Computed values

r²SCAN+rVV10 run on 3R-NbS2 (R3m) finished: bulk modulus K = 51 GPa; vs experimental value: bulk modulus = 57 GPa (3-layer polytype, powder X-ray diffraction in a diamond anvil cell to 14 GPa)
r²SCAN, Reuss's bound at 300 K run on hexagonal ReB2 (P63/mmc) finished: r2SCAN Reuss-averaged bulk modulus at room temperature = 336.8 GPa; vs experimental value: bulk modulus = 360 GPa (hexagonal ReB2, synchrotron powder XRD in diamond anvil cell)